Calculated properties

r2SCAN gives monoclinic Na<sub>2</sub>Ti<sub>4</sub>O<sub>9</sub> [C2/m] a total (electronic + ionic) dielectric constant of 42.4.
PBEsol with the coupling to phonons gives Nb3Si2 [P4/mbm] a γ of 14.53 mJ/(mol K²).
r2SCAN+rVV10 gives rhombohedral Ba<sub>2</sub>SrTeO<sub>6</sub> [R-3] a calculated band gap E<sub>g</sub> of 4.33 eV.
r2SCAN gives Mg3AsH [Pm-3m] a net spin moment of 0.00 μB/atom.
PBEsol gives ThB2C [Pmma] a cell volume per atom of 12.1 Å³/atom.
r2SCAN+rVV10 gives AgAlTe2 [P-4m2] a cell volume per atom of 30.2 Å³/atom. When AgAlTe2 (I-42d) is measured, the volume is 29.31 Å³/atom (diffraction).
r2SCAN gives rhombohedral BiZr<sub>3</sub>F<sub>15</sub> [R3m] a high-frequency dielectric constant of 2.63, a lowest optical phonon frequency of 22 cm⁻¹, a highest Γ-point phonon frequency including LO–TO splitting of 646 cm⁻¹, a maximum principal refractive index n<sub>max</sub> of 1.62 and a largest principal component of the Born dynamical charge on zirconium of 5.54 e.
r2SCAN+rVV10 gives monoclinic Cs<sub>2</sub>Al<sub>2</sub>O<sub>3</sub>(O<sub>2</sub>) [C2/m] a calculated density of 4.35 g/cc, an E<sub>hull</sub> (compound itself excluded from the hull) of 85 meV per atom and an E<sub>coh</sub> per atom of 5.04 eV/atom.
r2SCAN+rVV10 predicts that monoclinic TaO<sub>2</sub>(ClO<sub>2</sub>) [Cc] has a formation enthalpy of -1.65 eV/atom.
HSE06 gives TlGaO2 [Ima2] a calculated band gap E<sub>g</sub> of 3.26 eV.
r2SCAN+rVV10 gives LiAgBr2 [Pmc21] a calculated density of 4.25 g/cc, an E<sub>hull</sub> (compound itself excluded from the hull) of 45 meV per atom and an E<sub>coh</sub> per atom of 2.98 eV/atom.
r2SCAN gives trigonal LaFeN<sub>2</sub> [P3<sub>1</sub>21] an electron DOS mass of 2.74 m0, a lightest principal electron mass of 2.33 m0, a largest principal value of the conduction-band effective mass tensor of 6.53 m0, a CB to CB+1 separation ΔE at the CBM k-point of 0.15 eV, a valence-band DOS effective mass of 7.83 m0 and a hole effective mass in the lightest direction of 3.85 m0.
HSE06 gives trigonal BaIr<sub>2</sub>P<sub>2</sub> [P3<sub>1</sub>21] a calculated band gap E<sub>g</sub> of 0.00 eV.
r2SCAN+rVV10 predicts that hexagonal NaBeSb [P6<sub>3</sub>/mmc] has a formation enthalpy of -0.29 eV/atom.
r2SCAN predicts that delafossite AgFeO<sub>2</sub> [R-3m] has an electron DOS mass of 2.187 m0, a lightest principal electron mass of 0.635 m0, a largest principal value of the conduction-band effective mass tensor of 4.868 m0, a CB to CB+1 separation ΔE at the CBM k-point of 0.39 eV, a valence-band DOS effective mass of 5.192 m0 and a hole effective mass in the lightest direction of 1.667 m0.
HSE06 gives hexagonal YCl<sub>3</sub> [P6<sub>3</sub>/m] a calculated E<sub>g</sub> (direct) of 5.37 eV.